Calculated properties

| formula | symmetry | case | theory | result | measured |
|---|---|---|---|---|---|
| Nb4Ru5Cu | C2/m | - | HSE06 | calculated energy band gap 0.00 eV | - |
| CaPt6B2 | P6/mmm | at 3 GPa | HSE06 | volume 16.0 A^3/atom | - |
| Zr2Si | I4/mmm | - | r²SCAN | mean density of states in a window of roughly ±0.2 eV centred on EF 0.578 states/eV per atom; relative energy vs. the I4/mcm polymorph 99.89 meV atom⁻¹ | - |
| RaSrCaFeS6 | F-43m | spins ferromagnetic | PBEsol | mean density of states in a window of roughly ±0.4 eV centred on EF 0.774 states/eV per atom; spin polarisation in the vicinity of the Fermi level -36.50 %; maximum atom-resolved spin moment 1.955 Bohr magnetons | - |
| MnTiBr6 | R-3 | - | HSE06 | magnetic moment 0.62 μ_B/atom | - |
| ReMn2Ga | Fm-3m | - | BEEF-vdW | volume 12.6 A^3/atom | - |
| L12 TiPd3 | Pm-3m | +1.2% biaxial strain in the (111) plane | r²SCAN | cell length a 3.914 Å; mass density 10.17 g/cm^3; avg. NN distance rNN 2.749 Å; min. Pd–1NN distance 2.749 Å; largest Pd–ligand distance in the first coordination shell 2.786 Å; strain perpendicular to the (111) plane -0.791 % | unstrained TiPd3 (Pm-3m): a = 3.82 Å (diffraction) |
| V5Ge | Cmmm | - | PBEsol | mean density of states in a window of roughly ±0.2 eV centred on EF 0.923 states/eV per atom | - |